Simulation summary

Q: What does PBE0 give for Hf2ZrTiO8 (I-4)?
A: The calculated smallest direct gap is 5.949 eV.

Q: What does HSE06@PBE give for the tungsten molybdenum sulfide W3MoS8 (Pmm2, #25) (-0.8% biaxial strain in the (010) plane)?
A: The calculated smallest direct gap is 1.899 eV.
As measured, Mo0.25W0.75S2 (alloy, P63/mmc) has an optical gap of 1.9 eV (1 layer, reflectance contrast at room temperature).

Task: estimate the HSE06@PBE result for the gallium aluminum antimonide GaAlSb2 (R3m, #160) (-3% biaxial strain in the (0001) plane).
Answer: calculated smallest direct gap 1.411 eV

Q: What does PBE0 give for cubic perovskite barium metatitanate (+1% uniaxial strain along [110], other dimensions held)?
A: The calculated smallest direct gap is 3.867 eV.
As measured, unstrained BaTiO3 (Pm-3m) has a band gap of 3.41 eV (thermal gap from high-temperature equilibrium conductivity (above 600 C), conductivity minimum vs PO2).

Task: estimate the GW (G0W0@LDA) result for SbNbO4 (Cmmm).
Answer: calculated smallest direct gap 0.931 eV
When SbNbO4 (Pna21) is measured, the band gap is 3.1 eV (powder, diffuse reflectance).

Q: What does HSE06@PBE give for H2CdO2 (P-3m1, #164) (-0.8% biaxial strain in the (0001) plane)?
A: The calculated smallest direct gap is 3.666 eV.

Q: What does AM05 give for the magnesium zinc oxide Mg3ZnO4 (R3m, #160) (+2% biaxial strain in the (0001) plane)?
A: The calculated smallest direct gap is 2.333 eV.

Task: estimate the r2SCAN meta-GGA result for cubic barium zirconium oxide (Pm-3m, #221) (started as P4mm).
Answer: calculated smallest direct gap 3.959 eV
In experiments on it, the smallest direct gap is 5.3 eV (cubic perovskite, Gamma-Gamma).

Q: What does HSE06 hybrid DFT give for CaTi2SnO6 (P4/mmm)?
A: The calculated smallest direct gap is 2.732 eV.

Task: estimate the HSE06@PBE result for the magnesium cadmium selenide MgCdSe2 (R3m, #160).
Answer: calculated smallest direct gap 2.065 eV

Task: estimate the PBE0@PBE result for a sheet of MoS2.
Answer: calculated smallest direct gap 2.975 eV

Task: estimate the DFT-LDA result for Be3CS (P3m1, #156).
Answer: calculated smallest direct gap 2.080 eV

Q: What does DFT-LDA give for the tantalum niobium oxide TaNbO5 (Immm, #71) (at 1.5 GPa)?
A: The calculated smallest direct gap is 1.943 eV.

Q: What does HSE06@PBE give for MoSTe (R3m, #160) (at 2 GPa)?
A: The calculated smallest direct gap is 2.090 eV.

Q: What does PBE+D3(BJ)+SOC give for tin(II) oxide (Pmn21, #31) (-0.5% biaxial strain in the (010) plane) (remark: doubtful: it relaxed to a cell whose proportions differ from the given one's by over 8%)?
A: The calculated smallest direct gap is 1.439 eV.
In the lab, unstrained SnO (P4/nmm) shows a smallest direct gap of 2.27 eV.

Task: estimate the HSE06@PBE result for Ga3Al2P4As (Cm, #8) (+2% uniaxial strain along [001]).
Answer: calculated smallest direct gap 2.512 eV

Task: estimate the HSEsol result for Ba2ScNbO6 (P4/mmm) (at 7.5 GPa).
Answer: calculated smallest direct gap 1.883 eV

Q: What does HSEsol give for lutetium orthoaluminate (R32, #155) (on the lattice of ScAlO3)?
A: The calculated smallest direct gap is 6.656 eV.

Q: What does r2SCAN+rVV10 give for half-Heusler YNiBi (F-43m) (-1.5% biaxial strain in the (001) plane)?
A: The calculated smallest direct gap is 1.071 eV.

Task: estimate the GW (G0W0@PBE) result for the gallium aluminum arsenide GaAl2As3 (P3m1, #156) (+0.5% biaxial strain in the (0001) plane).
Answer: calculated smallest direct gap 1.784 eV

Task: estimate the PBE+D3(BJ) result for Al3B5N8 (Imm2, #44).
Answer: calculated smallest direct gap 1.648 eV

Q: What does GLLB-SC give for a sheet of Mo3S4Te2 (+0.8% uniaxial strain along a shortest lattice vector)?
A: The calculated smallest direct gap is 2.150 eV.

Task: estimate the HSE06@PBE result for tetragonal TlInTe2 (I4/mcm) (+4.5% shear strain between [100] and [001]).
Answer: calculated smallest direct gap 1.133 eV

Task: estimate the DFT (PBEsol) result for Mg3PAs (Cmme, #67) (+2.4% uniaxial strain along [001]).
Answer: calculated smallest direct gap 0.520 eV

Q: What does B3LYP give for Mg4SeTe3 (Cm) (+3% biaxial strain in the (001) plane)?
A: The calculated smallest direct gap is 3.056 eV.

Q: What does HSE06@PBE give for MgZnO2 (R3m) (-4.5% biaxial strain in the (0001) plane)?
A: The calculated smallest direct gap is 3.398 eV.
Experimentally, MgZnO2 (alloy, P63mc) has a band gap of 4.5 eV (film).

Task: estimate the HSE06@PBE result for AsAlO3 (R3m, #160) (at 4.5 GPa).
Answer: calculated smallest direct gap 5.677 eV

Q: What does HSEsol give for Cu4BN2Cl (P4/mmm, #123)?
A: The calculated smallest direct gap is 0.402 eV.

Q: What does HSE06 hybrid DFT give for the hafnium zirconium oxide HfZr3O8 (P-42m, #111)?
A: The calculated smallest direct gap is 5.919 eV.

Q: What does HSEsol give for a sheet of Sc2SeTe2?
A: The calculated smallest direct gap is 1.623 eV.

Task: estimate the GW (G0W0@PBE) result for AlGaN2 (P3m1).
Answer: calculated smallest direct gap 4.062 eV

Task: estimate the PBE0@PBE result for KH2PO3Te (Cm, #8).
Answer: calculated smallest direct gap 4.887 eV